{"compound": "Ta1 Te4 Zr1", "space_group": "P-3m1", "method": "DFT-LDA", "density of states within about 0.4 eV of the Fermi level [states/eV per atom]": 0.497}
{"compound": "Mo1 O4 Ta1", "space_group": "P-6m2", "method": "GGA-PBEsol", "remark": "doubtful", "density of states within about 0.4 eV of the Fermi level [states/eV per atom]": 0.338}
{"compound": "Ge", "method": "GGA-PBEsol", "density of states within about 0.4 eV of the Fermi level [states/eV per atom]": 0.039, "shear modulus (Hill average) [GPa]": 47.08, "Young's modulus (Hill average) [GPa]": 114.8, "elastic constant C11 [GPa]": 114.7, "elastic constant C12 [GPa]": 44.76, "elastic constant C44 [GPa]": 57.48, "experiment": "shear modulus 54.8 GPa, Young's modulus 133 GPa (polycrystal, 298 K), C11 128.9 GPa (single crystal, 300 K), C12 48 GPa (diamond), C44 66.7 GPa (300 K)"}
{"compound": "Au5 Cu1 Ni2", "space_group": "P2/m", "method": "DFT-LDA", "remark": "doubtful: the average over energy may be far from the value at the Fermi level itself, and can even change the other way", "density of states within about 0.4 eV of the Fermi level [states/eV per atom]": 0.667}
{"compound": "Mo1 Nb1 Te4", "space_group": "P-6m2", "system": "neutral Nb vacancy, cell size N_atoms = 24", "method": "optB88-vdW", "density of states within about 0.4 eV of the Fermi level [states/eV per atom]": 0.412}
{"compound": "HfNb2Mo3N6", "space_group": "P-6m2", "method": "r2SCAN meta-GGA", "density of states within about 0.4 eV of the Fermi level [states/eV per atom]": 0.445}
{"compound": "S5 Se2 Sn4 Te1", "space_group": "Cm", "method": "GGA-PBEsol", "density of states within about 0.4 eV of the Fermi level [states/eV per atom]": 0.178}
{"compound": "Co1 Ni1 Si4", "space_group": "C2/m", "method": "GGA-PBE", "density of states within about 0.4 eV of the Fermi level [states/eV per atom]": 0.205}
{"compound": "Ge1 Si3 Ti2", "space_group": "P2", "method": "PW91", "density of states within about 0.4 eV of the Fermi level [states/eV per atom]": 0.353}
{"compound": "Nb1 Ru4 Ta1 Ti2", "space_group": "P4/mmm", "method": "GGA-PBE", "remark": "doubtful", "density of states within about 0.4 eV of the Fermi level [states/eV per atom]": 0.843}
{"compound": "Hf3 S1 Se4 Te1", "space_group": "P3m1", "system": "neutral Se vacancy (site 2 of 4), cell size N_atoms = 36", "method": "optB88-vdW", "density of states within about 0.4 eV of the Fermi level [states/eV per atom]": 0.290}
{"compound": "delta3-MoN", "system": "O incorporated on the N sublattice (site 2 of 2), 1 out of 16", "method": "r2SCAN meta-GGA", "density of states within about 0.4 eV of the Fermi level [states/eV per atom]": 0.336}